Computed values

ZnIn5As5Sb in Fmm2, far pair
functional: r2SCAN+rVV10
remark: doubtful: the reference from which the result counts may be unsound
pair interaction energy E_int (negative values indicate attraction): -0.056 eV

Ga2In2P3As, (11-20) slab, about 10 Å thick (on the ordered crystal's own axes)
functional: DFT-HSE06
calculated lowest direct bandgap: 2.011 eV

Ti3MoPt in Cmcm, (110) surface, 8.5 Å film
functional: DFT-PBEsol
γ_surf: 2.54 J m-2

Ge3SiC4 in P-6m2, hexagonal, neutral Ge vacancy (site 2 of 2), 32-atom cell
functional: HSE06+D3(BJ)
remark: doubtful: the moment doesn't fit the electron count, so bands are partly filled on this k-mesh
calculated largest eigenvalue gap in the neighborhood of the Fermi level: 0.561 eV
calculated energy separation between the highest filled and lowest empty states: 0.000 eV
net μ_spin per cell: 1.5 μ_B
maximum atom-resolved spin moment: 0.382 μ_B

enargite-type copper selenophosphate, substitutional Co on the Cu site (site 2 of 2), 1 in 12
functional: DFT-PBEsol
net μ_spin per cell: 2.001 μ_B
maximum atom-resolved spin moment: 1.484 μ_B

Ge4SeTe3 in Pm, monoclinic
functional: PET-MAD-S 1.6 (machine-learned potential)
volume: 27.0 Å³/atom

ScPd5Te in P4/mmm, P substituting for Te, 1 in 4
functional: PET-OMat-S (machine-learned potential)
ΔE_sub: -0.36 eV

Cu3Ni4Co in P3m1, trigonal, (11-20) surface plane, 3.7 Å film
functional: SOGGA
remark: doubtful: it includes the strain energy of another functional's geometry
γ_surf: 2.55 J m-2

MnBa2Te3 in Pnma, orthorhombic
functional: r2SCAN+rVV10
remark: not the ground state
maximum atom-resolved spin moment: 4.476 μ_B

Ag2AuPt in Pmm2, orthorhombic, neutral Ag vacancy (next to 6 Ag, 2 Au and 4 Pt), 32-atom cell, from the pure elements
functional: vdW-DF3-opt2
remark: doubtful: it includes the strain energy of another functional's geometry
defect formation enthalpy ΔH_f: 1.22 eV

MoCS in Cmc21, orthorhombic, (010) surface plane, 5.0 Å film
functional: DFT-PBEsol
average DOS within approximately ±0.2 eV of the Fermi level: 0.307 states/eV per atom

Hf4PdCu in P4/mmm, (110) surface, 9.0 Å film
functional: r2SCAN+D3(BJ)-ATM
γ_surf: 2.19 J m-2

Zn2Ag2Ba in I4/mmm, tetragonal
functional: DFT-HSE06
average DOS within approximately ±0.4 eV of the Fermi level: 0.417 states/eV per atom

AlPTe2Se2 in P1
functional: DFT-r2SCAN
remark: doubtful
reciprocal of the direction-averaged inverse hole effective mass: 0.793 m_0

AuPd2Cr in P4/mmm, tetragonal, neutral Au-on-Pd antisite, 32-atom cell
functional: DFT-r2SCAN
average DOS within approximately ±0.4 eV of the Fermi level: 0.810 states/eV per atom
spin polarization near E_F: 61.64 %
net μ_spin per cell: 29.77 μ_B
maximum atom-resolved spin moment: 3.659 μ_B

Bi2AuCa in P4/nmm, tetragonal, (100) surface plane, 11.7 Å film
functional: HISS
vacuum work function: 4.00 eV

U2Pt2In in P42/mnm, (100) surface, 14.8 Å film
functional: DFT-r2SCAN
magnetic moment: 0.80 μ_B/atom

VCaB4 in P6/mmm, hexagonal, substitutional Nb on the vanadium site, 1 in 4
functional: DFT-PBEsol
ΔE_sub: -0.27 eV

Ge6TeSe5 in Cm, monoclinic, (010) surface plane, 17.8 Å film
functional: DFT-r2SCAN
electron affinity (EA): 4.20 eV

B2 MnPd in Pm-3m, Cd substituting for Pd, 1 in 16
functional: DFT-PBEsol
remark: not the ground state
ΔE_sub: 0.97 eV

Nb2TaN3 in Imm2, orthorhombic, substitutional W on the Nb site (site 2 of 2), 1 in 8
functional: DFT-r2SCAN
ΔE_sub: 1.85 eV

WTi4 in P21/m, monoclinic, (010) surface plane, 6.9 Å film
functional: EAM (force field)
γ_surf: 1.55 J m-2

AlMn2Mo in Fm-3m, cubic, neutral Mn-on-Mo antisite, 32-atom cell
functional: PBEsol+DMFT
largest lasting magnetic moment of any d shell in the paramagnetic regime: 3.297 μ_B
largest instantaneous d-electron local moment: 3.527 μ_B

TiCoPt2Al2 in Pm
functional: MACE-MPA-0 (machine-learned potential)
volume: 14.3 Å³/atom

Cu2LiCsBr4 in I222, orthorhombic
functional: DFT-PBEsol
volume: 30.9 Å³/atom

paraelectric antimony sulfide iodide, substitutional P on the Sb site, 1 in 8
functional: rVV10
calculated largest eigenvalue gap in the neighborhood of the Fermi level: 1.437 eV
calculated energy separation between the highest filled and lowest empty states: 1.437 eV
experimental value: undoped SbSI (paraelectric, Pnma): optical gap = 1.95 eV (300 K, optical absorption edge)

V2Ga2O7 in C2/m, monoclinic
functional: DFT-HSE06
calculated E_gap: 1.01 eV

Mo3WTaN5 in P3m1, trigonal, substitutional Mn on the W site, 1 in 4
functional: DFT-r2SCAN
remark: doubtful
ΔE_sub: -1.29 eV

InGaBP3 in Cm, (010) surface, 7.3 Å film
functional: DFT-r2SCAN
E_vac − E_VBM: 5.43 eV

copper gallium selenide in I-42m, tetragonal
functional: ωB97X
volume: 25.3 Å³/atom
experimental value: CuGaSe2 (I-42d): volume = 21.76 Å³/atom (293 K, diffraction)

Al3Ga2Mg2 in C2/m, monoclinic, substitutional In on the Ga site, 1 in 8
functional: HSE03
average DOS within approximately ±0.4 eV of the Fermi level: 0.276 states/eV per atom

Mo3S2SeTe3 in Cm, monoclinic, substitutional In on the Mo site (next to 1 S, 2 Se and 3 Te), 1 in 15
functional: r2SCAN+rVV10
ΔE_sub: 3.53 eV